First-principles data

* La3LuO6 (R-3): SevenNet-0 (machine-learned potential) V/N 17.3 Å³/atom
* CoNi2Pd (P3m1): MACE-MPA-0 (machine-learned potential) compression modulus 194 GPa
* IrCuSbAs (P3m1): r²SCAN electronic density of states near the Fermi level (within about 0.2 eV) 0.626 states/eV per atom, ⟨vF⟩ 5.339 10⁵ m/s
* Hf2TiSe6, two-dimensional (2D) nanosheet: r²SCAN lattice constant a 3.707 Å, b-axis length 19.24 Å, average nearest-neighbour interatomic distance 2.612 Å, distance between the outermost atomic planes 3.146 Å, min. Hf–1NN distance 2.642 Å, longest Hf–neighbour distance in the first coordination sphere 2.683 Å
* MnP-type platinum monogermanide (Pnma), +1% uniaxial strain along [010]: PET-OMAD-S (machine-learned potential) V/N 16.2 Å³/atom [observed: unstrained PtGe (Pnma): volume 16.14 Å³/atom (diffraction)]
* In3GaP2As2 (Cm), +1% uniaxial strain along [010]: MACE-MPA-0 (machine-learned potential) V/N 26.7 Å³/atom
* SrSi6N8 (Imm2), -4.5% uniaxial strain along [001], other dimensions held: r²SCAN CBM effective mass 1.69 mₑ
* Sc2InGaO6 (R3): GGA-PBE Hill-averaged shear modulus GH 71.55 GPa, modulus of elasticity (Hill average) 188.0 GPa, elastic stiffness constant C11 292.8 GPa, elastic stiffness constant C12 141.3 GPa, elastic stiffness constant C13 106.4 GPa
* Mn2Au (I4/mmm): GGA-PBE (remark: not the ground state) minimum optical phonon frequency ω_min at the Γ point (imaginary modes negative) 113.8 cm^-1
* LiSbS2 (P4/mmm): MACE-MPA-0 (machine-learned potential) energy per atom referenced to the P3m1 structure -48.18 meV atom⁻¹
* CdZnO2 (P3m1): GGA-PBE V/N 14.5 Å³/atom
* cubic perovskite cesium tin iodide: GGA-PBE V/N 50.1 Å³/atom [observed: CsSnI3 (Pnma): volume 43.59 Å³/atom (300 K, diffraction)]
* YAlTaNbO8 (P2), +1% uniaxial strain along [010]: GGA-PBE reciprocal of the direction-averaged inverse hole effective mass 1.855 mₑ, strain-induced change in total energy 0.418 meV atom⁻¹, uniaxial stress (tension positive) 1.329 GPa
* CoCuIn3 (P3m1), +2% biaxial strain in the (11-20) plane: SCAN electronic density of states near the Fermi level (within about 0.2 eV) 0.377 states/eV per atom
* ZrSi5N8 (I-4), on the lattice of GeSi5N8: PBE0@PBE calculated direct gap Eg,dir 5.744 eV
* BiSbO4 (P21/c): PBE+D3(BJ) reciprocal of the direction-averaged inverse hole effective mass 1.185 mₑ